Simulation summary

Q: What does r²SCAN give for the rhombohedral lanthanum aluminum oxide (11-20) surface (No. 167) (5.4 Å film)?
A: The ionization energy is 5.9 eV.

Task: estimate the PBE+D3(BJ) result for an atomically thin sheet of monoclinic CaCdCl4 (No. 12) (1 layer).
Answer: mean distance to the nearest neighbour 2.679 Å, height between the outermost atoms 2.918 Å, lattice constant a 3.963 Å and lattice constant b 6.816 Å

Measurements on ZnS (phase not stated) find an ionisation energy of 7.5 eV.
Q: What does HSE06@PBE give for the 4H-zinc(II) sulfide (11-20) surface (No. 186) (9.6 Å film)?
A: The ionization energy is 7.0 eV.

Q: What does GGA-PBEsol give for monoclinic SnSi2Ge3 (No. 8)?
A: The elastic Debye temperature is 365.5 K.

In the lab, SrSnO3 (Pnma) shows a volume of 13.13 Å³/atom (diffraction).
Q: What does SevenNet-l3i5 (machine-learned potential) give for orthorhombic strontium tin oxide (SrSnO3) (No. 74)?
A: The volume is 14 Å³ per atom.

Task: estimate the SevenNet-l3i5 (machine-learned potential) result for tetragonal AlInN2 (No. 115).
Answer: elastic Debye temperature 529.7 K

Task: estimate the GGA-PBEsol result for the (0001) surface of Ni2In3 (P-3m1) (16.1 Å film).
Answer: work function 4.1 eV

Task: estimate the GGA-PBEsol result for orthorhombic SnGe4Si (No. 44) (remark: without LO-TO splitting).
Answer: highest zone-center phonon 365 cm⁻¹

Q: What does GGA-PBEsol give for carbon-site oxygen in monoclinic Hf5C2N3 (No. 12) (1 in 6)?
A: The substitution energy is -3.3 eV.

Q: What does rev-vdW-DF2 give for ThCr2Si2-type BaRh2As2?
A: The density of states within about 0.2 eV of the Fermi level is 0.639 states/eV per atom.

Q: What does GGA-PBE give for rhombohedral Co3Ge2S2 (No. 166)?
A: The density of states within about 0.4 eV of the Fermi level is 0.553 states/eV per atom, the spin polarisation near the Fermi level is 11.04 % and the largest spin moment on one atom is 0.188 μB.

Q: What does GGA-PBE give for trigonal ferrous iodide (FeI2) (No. 164) (remark: not the ground state)?
A: The theoretical band gap is 0.0 eV.